Calculations on Au substituting for Ir (14-fold site) in MgTi2CrIr2Al2 in P-4m2 (1 in 8) with DFT-LDA (remark: doubtful) yield a net spin moment of the cell of 0.117 μB.

With HISS, we obtain for the (110) face of Ni₅In₃Sn₂ in Cmcm (7.9 Å slab) a work function of 4.41 eV.

Calculations on the (010) face of Pb₃TeO₄I₂ in Amm2 (11.4 Å slab) with DFT (PBEsol) yield an electron affinity of 4.45 eV.

Calculations on a neutral Ti_Ru center in TiRuAl₂ in F4̄3m (32-atom supercell) with HSE06 hybrid DFT (remark: doubtful: the moment doesn't fit the electron count, so bands are partly filled on this k-mesh) yield a calculated widest gap near the Fermi level of 0.347 eV, a calculated gap between filled and empty levels of 0.000 eV, a net spin moment of the cell of 3.5 μB and a largest spin moment on one atom of 1.278 μB.

With r²SCAN+rVV10, we obtain for a Mg_Mn center in Y₂MnPt₃Si₄ in P4̄m2 (sublattice concentration 1/4) (remark: doubtful: it includes the strain energy of another functional's geometry) a substitution energy of -2.42 eV.

With BLYP, we obtain for the (101) surface of MoCo3Al2 in P4/mmm (13.1 Å film) a calculated band gap of 0.00 eV.

Calculations on WMoCrC₃ in Amm2 with DFT-LDA yield a density of states within about 0.4 eV of the Fermi level of 0.268 states/eV per atom.

With N12, we obtain for a neutral Ag-on-Pt antisite in Y2PtAg in P4/mmm (32-atom cell) a density of states within about 0.4 eV of the Fermi level of 0.724 states/eV per atom.

With MS1, we obtain for the (110) face of MgRuGa in I4mm (13.5 Å slab) a density of states within about 0.2 eV of the Fermi level of 0.493 states/eV per atom.

With HSE06 hybrid DFT, we obtain for a neutral Nb-on-Ru antisite (site 1 of 2) in Nb5Ru3 in P4/mmm (32-atom cell, Ru-rich) (remark: doubtful: it includes the strain energy of another functional's geometry) a defect formation energy of 0.09 eV.

Calculations on Ti₅C₂N₃ in Immm with DFT-LDA yield a density of states within about 0.4 eV of the Fermi level of 0.344 states/eV per atom.

Calculations on RuTlF₆ in R3̄m with SevenNet-0 (machine-learned potential) yield a volume of 16.8 Å³ per atom.

With OFR2, we obtain for AuIn₄Sb in R3̄m (remark: doubtful: it includes the strain energy of another functional's geometry) an energy of formation of -0.11 eV per atom.

With r2SCAN meta-GGA, we obtain for the (0001) face of Ba₃AlN₃ in P6₃/m (11.1 Å slab) an electron affinity of 1.97 eV.

Calculations on CuInSe₂ in C2 with r²SCAN+D3(BJ) yield a shear modulus (Hill average) of 15.47 GPa, a Young's modulus (Hill average) of 39.46 GPa and a Poisson's ratio (Hill average) of 0.276. Measurements on CuInSe2 (I-42d) find a shear modulus of 21.81 GPa (polycrystal, 295 K, from pulse-echo speeds of sound) and a Poisson's ratio of 0.35 (polycrystal, 295 K, from pulse-echo speeds of sound). Measurements on CuInSe2 (chalcopyrite, I-42d) find a Young's modulus of 68.8 GPa (ultrasound).

With DFT (PBEsol), we obtain for Hf₂TiRu₄Al in Pmmm a volume of 15.1 Å³ per atom.

With DFT-LDA, we obtain for the (112̄0) face of AgCu₃Ni₂Sn₂ in R3̄m (6.4 Å slab) (remark: doubtful) a density of states within about 0.2 eV of the Fermi level of 0.445 states/eV per atom.

With DFT (PBEsol), we obtain for weberite-type Gd₃TaO₇ in C222₁ a calculated widest gap near the Fermi level of 2.817 eV and a calculated gap between filled and empty levels of 2.817 eV.

With TM, we obtain for Ru4Co3Au2 in Fmm2 (remark: not the ground state) a density of states within about 0.4 eV of the Fermi level of 1.108 states/eV per atom, a spin polarisation near the Fermi level of -3.91 % and a largest spin moment on one atom of 1.719 μB.

With B3PW91, we obtain for LuVO4 in C2/c a calculated widest gap near the Fermi level of 4.582 eV and a calculated gap between filled and empty levels of 4.582 eV. In the lab, LuVO4 (I41/amd) shows a band gap of 3.76 eV (optical absorption).

With r²SCAN+SOC, we obtain for the (110) face of W₂Rh₃Zn in P4/mmm (3.9 Å slab) a calculated band gap of 0.00 eV.

With BLYP, we obtain for Ta substituting for Zr (7-fold site) in Zr3CoSi3 in C2/m (1 in 18) a density of states within about 0.4 eV of the Fermi level of 0.559 states/eV per atom.

With r2SCAN meta-GGA, we obtain for Rb₅CoTeO₂ in P4/mmm a largest spin moment on one atom of 1.765 μB.

Calculations on the (001) surface of Li2SnF6 in P42/mnm (13.8 Å film) with MS-PBEl (remark: doubtful: it includes the strain energy of another functional's geometry) yield a surface energy of 0.18 J/m².